We ran r2SCAN+U on Mn₅Ni₄F₁₈ (space group P321) and found that its average volume per atom is 12.0 Å^3/atom.
We ran r2SCAN+rVV10 on TlNi₂Ti₄ (space group I4/mmm) and found that its average volume per atom is 15.6 Å^3/atom.
When Tl3CdSbO5 (space group P-1) is calculated with r2SCAN+rVV10, the average volume per atom is 18.6 Å^3/atom.
When zeta-phase Ta₄C₃ is calculated with r²SCAN, the average volume per atom is 12.3 Å^3/atom.
When MgCs₃H₅ (space group I4/mcm) is calculated with r²SCAN, the average volume per atom is 24.6 Å^3/atom. In the lab, MgCs3H5 (I4/mcm) shows a volume of 24.90 Å³/atom (diffraction).
We ran r²SCAN on CoLaGe (space group I4₁md) and found that its average volume per atom is 21.9 Å^3/atom. Experiment gives CoLaGe (P4/nmm) a volume of 20.60 Å³/atom (diffraction).
We ran r2SCANh on mercuric sulfate (HgSO₄) (space group Cmcm) and found that its average volume per atom is 13.7 Å^3/atom. Experiment gives HgSO4 (Pmn21) a volume of 12.65 Å³/atom (diffraction).
When VTiCs₂Cl₆ (space group P3̄m1) is calculated with r2SCAN+U, the average volume per atom is 28.8 Å^3/atom.
We ran r²SCAN on RbBS₃ (space group P2₁/c) and found that its average volume per atom is 23.9 Å^3/atom. Experiment gives RbBS3 (P21/c) a volume of 23.33 Å³/atom (diffraction).
When Np2Pd2In (space group P4/mbm) is calculated with r²SCAN, the average volume per atom is 23.1 Å^3/atom.
When KNaThF6 (space group P-3) is calculated with r2SCAN+rVV10, the average volume per atom is 14.6 Å^3/atom. When KNaThF6 (P-3) is measured, the volume is 15.10 Å³/atom (diffraction).
We ran r2SCAN+rVV10 on TiCdTeO₆ (space group P312) and found that its average volume per atom is 12.2 Å^3/atom.
We ran r²SCAN on Li₄GeO₅ (space group C2/m) and found that its average volume per atom is 8.1 Å^3/atom.
When RbHSO₃ (space group R3m) is calculated with rev-vdW-DF2, the average volume per atom is 15.0 Å^3/atom.
When thallium(I) molybdate (Tl₂MoO₄) (space group C2) is calculated with GGA-PBE, the average volume per atom is 21.3 Å^3/atom. In experiments on Tl2MoO4 (P-3m1), the volume is 19.68 Å³/atom (350 K, diffraction).
We ran PBE0 on sodium tetrafluoroaluminate (NaAlF₄) (space group Cmcm) and found that its average volume per atom is 12.0 Å^3/atom. Experiment gives it a volume of 11.84 Å³/atom (diffraction).
We ran r2SCAN+rVV10 on CdPb₃O₄Br₂ (space group I4̄m2) and found that its average volume per atom is 21.4 Å^3/atom.
We ran r2SCAN+rVV10 on Cu₂SrO₂ (space group I4₁/amd) and found that its average volume per atom is 14.3 Å^3/atom.
We ran r²SCAN on AlBeON (space group P3̄m1) and found that its average volume per atom is 7.7 Å^3/atom.
When EuNb2Si2C (space group P4/mmm) is calculated with r²SCAN, the average volume per atom is 17.5 Å^3/atom.
When CrBeLi₄N₄ (space group I4̄) (non-spin-polarized) is calculated with r²SCAN, the average volume per atom is 8.8 Å^3/atom.
When Zr₃AgTe₆ (space group R3̄) is calculated with r2SCAN+rVV10, the average volume per atom is 28.9 Å^3/atom.
We ran r²SCAN on elpasolite CoKCs₂F₆ and found that its average volume per atom is 17.5 Å^3/atom.
When Ta3C2N (space group P63/mmc) is calculated with GGA-PBE, the average volume per atom is 11.1 Å^3/atom.